Q: What does BLYP give for orthorhombic NiSi<sub>3</sub>Y (Cmmm)?
A: The longitudinal acoustic velocity (v<sub>L</sub>) is 6.65 km/s, the transverse elastic wave velocity is 3.98 km/s and the T<sub>Debye</sub> is 506 K.
Experiment gives NiSi3Y (Cmmm) a Debye temperature of 466 K (orthorhombic Cmmm, single crystal, calorimetric, thermal relaxation calorimetry).

Task: estimate the r²SCANh result for gamma-Ge3N4 (Fd-3m).
Answer: a-axis lattice constant 8.184 Å
Experimentally, it has a = 8.213 Å (γ, spinel).

Q: What does vdW-DF3-opt2 give for cubic P₁₂PrRu₄ (Im3̄, No. 204)?
A: The shear modulus (isotropic average) is 103 GPa, the E<sub>iso</sub> is 256 GPa, the orientation-averaged Poisson's ratio is 0.246, the C<sub>11</sub> is 304 GPa, the C<sub>12</sub> is 99.8 GPa and the C<sub>13</sub> is 99.8 GPa.

Q: What does DFT (PBEsol) give for cubic Sc2O3 (Ia-3)?
A: The C<sub>33</sub> is 280 GPa, the C<sub>44</sub> is 89.0 GPa and the C<sub>66</sub> is 89.0 GPa.

Task: estimate the HSE06 hybrid DFT result for tetragonal manganese(II,III) oxide (I4<sub>1</sub>/amd).
Answer: calculated band-gap energy 2.93 eV

Task: estimate the BEEF-vdW result for CuAl2-type iron digermanide.
Answer: a-axis lattice constant 5.954 Å and unit-cell edge length c 4.966 Å
When it is measured, a = 5.899 Å (CuAl2 type).

Q: What does BEEF-vdW give for monoclinic Cs<sub>2</sub>P<sub>2</sub>Se<sub>6</sub>Sn (P2<sub>1</sub>/c)?
A: The calculated band-gap energy is 1.83 eV.
In the lab, it shows a band gap of 2.06 eV (monoclinic).

Q: What does revPBE give for α-manganese(III) oxide (Pbca)?
A: The E<sub>form</sub> is -1.54 eV atom⁻¹.
Experiment gives it a formation enthalpy of -958 kJ/mol (orthorhombic).

Q: What does r2SCAN meta-GGA give for B1 rubidium fluoride?
A: The volume per atom is 22.7 A^3/atom.
Measurements on RbF (Fm-3m) find a volume of 22.43 Å³/atom (diffraction).

Q: What does r²SCANh give for monoclinic CuIn<sub>3</sub>K<sub>2</sub>Se<sub>6</sub> (C2/c)?
A: The calculated minimum direct band gap is 1.79 eV.

Q: What does vdW-DF-cx give for monoclinic boron carbide (Cm) (remark: in the model cell's axes, which needn't be the real crystal's)?
A: The C<sub>11</sub> is 490 GPa, the C<sub>12</sub> is 102 GPa, the C<sub>13</sub> is 94.6 GPa, the C<sub>33</sub> is 545 GPa, the C<sub>44</sub> is 198 GPa and the C<sub>66</sub> is 182 GPa.

Q: What does revPBE give for chalcopyrite zinc tin antimonide?
A: The a-axis lattice constant is 6.442 Å and the unit-cell edge length c is 12.941 Å.
Experimentally, it has a = 6.28, c = 12.56 Å (chalcopyrite).

Task: estimate the BLYP result for reedmergnerite (BNaO<sub>8</sub>Si<sub>3</sub>).
Answer: volume per atom 12.0 A^3/atom
Experiment gives it a volume of 11.33 Å³/atom (diffraction).

Q: What does B3LYP give for cubic Ru<sub>2</sub>SiV (Fm-3m)?
A: The calculated minimum direct band gap is 1.42 eV.

Q: What does G0W0 from r²SCAN give for tetragonal TlInTe2 (I4/mcm) (on the r2SCAN+rVV10 structure)?
A: The calculated band-gap energy is 1.21 eV.
Measurements on TlInTe2 (I4/mcm) find a band gap of 0.86 eV (indirect).

Q: What does r²SCAN+rVV10 give for cubic calcium hexaboride (Pm-3m)?
A: The a-axis lattice constant is 4.131 Å.
Measurements on it find a = 4.15 Å (CaB6 type (D21)).